Computed values

[PET-OMAD-S (machine-learned potential)] RhCuAl4 (I422), (100) surface, 12.1 Å film: surface energy = 1.68 J m⁻²
[GGA-PBEsol] FeB-type ZrSi, -1.6% biaxial strain in the (001) plane: electronic DOS in a window of about ±0.4 eV centered on the Fermi energy = 0.302 states/eV per atom
[HSE06 hybrid DFT] K4HgP2 (R-3m), +0.8% biaxial strain in the (0001) plane: computed maximum bandgap in the neighbourhood of the Fermi energy = 1.620 eV, computed energy gap between occupied and unoccupied states = 1.620 eV
[SCAN] PtSeTe (P-3m1): electronic DOS in a window of about ±0.4 eV centered on the Fermi energy = 0.338 states/eV per atom
[rSCAN] CaC2 (Cmcm) (remark: doubtful: it includes the strain energy of another functional's geometry): E_form = -0.13 eV/atom; vs measured: CaC2 (tetragonal, I4/mmm): formation enthalpy = -62 kJ/mol, or -0.214 eV/atom
[GGA-PBEsol] ordered In0.25Ga0.75As (P-43m), Cd(Ga) defect, site fraction 1/12: computed energy gap between occupied and unoccupied states = 0.000 eV
[HSE06@PBE] AlBN2 (P3m1), (11-20) face, 7.1 Å thick film: computed min. direct gap = 3.682 eV
[r2SCAN meta-GGA] CoCu2S4 (Imma): avg. distance from Cu to its 4 NNs = 2.291 Å
[WC] Na8TiSn3O12 (C2): electron effective mass m* = 0.46 m_0
[GGA-PBEsol] GdLuO3 (P3m1): computed maximum bandgap in the neighbourhood of the Fermi energy = 3.313 eV, computed energy gap between occupied and unoccupied states = 3.313 eV
[r2SCAN meta-GGA] PtPdSe4 (P21/c), (010) face, 11.8 Å thick film: electron affinity (EA) = 4.45 eV
[PBE+D3(BJ)] MgZn2O3 (P3m1), (11-20) face, 9.8 Å thick film: electron affinity (EA) = 4.05 eV
[DFT-LDA] ordered ZnS0.6Se0.4 (R3m), (11-20) face, 3.8 Å thick film: IP = 6.12 eV
[GGA-PBEsol] Na2Zn2SiSe (P4mm): V/N = 20.5 Å³ per atom
[DFT-LDA] wurtzite CdO (P63mc), (11-20) face, 5.5 Å thick film (remark: doubtful: it includes the strain energy of another functional's geometry): surface energy = 1.20 J m⁻²; vs measured: CdO (Fm-3m): mean surface energy = 0.5 J/m² (rough surface enthalpy from heat of dissolution of powder, heat of solution calorimetry)
[PET-OMat-S (machine-learned potential)] Ga6Te3SeS2, 2D sheet: E_form = -0.44 eV/atom
[DFT-LDA] ordered BiSbS0.5Te0.5Se2 (Pm), 2D sheet, 1L (remark: doubtful): electron affinity (EA) = 5.05 eV
[GGA-PBE] Si (P-1): computed maximum bandgap in the neighbourhood of the Fermi energy = 0.259 eV, computed energy gap between occupied and unoccupied states = 0.259 eV; vs measured: Si (diamond cubic, Fd-3m): band gap = 1.12 eV (300 K, absorptance spectroscopy with Tauc analysis)
[rVV10] orthorhombic GeS, 2D sheet, 2 monolayers (remark: doubtful: the k-mesh, or the interpolation on it, may be too coarse): cleavage energy Ecl = 0.53 J m⁻²
[GGA-PBE] Sn2SiGe3 (P3m1), (11-20) face, H-passivated thin film, t = 8.4 Å: IP = 4.51 eV
[GGA-PBEsol] Fe2P (P-62m): electronic DOS in a window of about ±0.4 eV centered on the Fermi energy = 0.982 states/eV per atom, spin polarization near EF = -49.21 %, maximum spin magnetic moment on a single atom = 2.142 μB; vs measured: ordered moment = 1.7 μB (single crystal, for Fe, 77 K, polarized neutron diffraction at liquid-nitrogen temperature)
[GGA-PBE] B2 RuAl (Pm-3m), (110) face, 4.2 Å thick film: surface energy = 2.37 J m⁻²
[DFT-LDA] 24R-SiC: computed maximum bandgap in the neighbourhood of the Fermi energy = 1.665 eV, computed energy gap between occupied and unoccupied states = 1.665 eV; vs measured: band gap = 2.73 eV (24R)
[MACE-MPA-0 (machine-learned potential)] ordered Ta0.5Nb0.5N (Imm2) (remark: without LO-TO splitting): top zone-centre optical mode = 557 cm⁻¹
[PET-MAD-S 1.6 (machine-learned potential)] ordered Hf0.5Ti0.5N (P4/mmm), (110) face, 6.5 Å thick film: surface energy = 1.38 J m⁻²
[PET-OMAD-S (machine-learned potential)] Mo, neutral Vac(Mo) defect, 54-atom simulation cell, with respect to the elemental phases: defect formation enthalpy ΔHf = 3.01 eV; vs measured: Mo (Im-3m): vacancy formation energy = 3 eV (monovacancy formation enthalpy, positron annihilation)
[HSE06 hybrid DFT] HAlO2, sheet: electron affinity (EA) = 1.19 eV
[r2SCAN meta-GGA] In2AlNAs2 (Imm2), neutral H(i) defect, 30-atom supercell: electronic DOS in a window of about ±0.4 eV centered on the Fermi energy = 0.134 states/eV per atom
[GGA-PBEsol] FeCoPd (I4mm), (100) face, 5.8 Å thick film (remark: doubtful: it includes the strain energy of another functional's geometry): surface energy = 1.97 J m⁻²
[r2SCAN+rVV10] Al4Ga2As3I3 (Cm) (remark: doubtful: it includes the strain energy of another functional's geometry): Ga2AsI–Al2AsI mixing energy (Cm endmembers as reference) = 9.241 meV/atom
[r2SCAN+rVV10] PdNiGaAs (Pmn21), (100) face, 5.2 Å thick film (remark: doubtful: it includes the strain energy of another functional's geometry): surface energy = 1.49 J m⁻²
[r2SCAN meta-GGA] ZrNbC2 (R-3m), neutral Nb(Zr) defect, 28-atom supercell: electronic DOS in a window of about ±0.4 eV centered on the Fermi energy = 0.307 states/eV per atom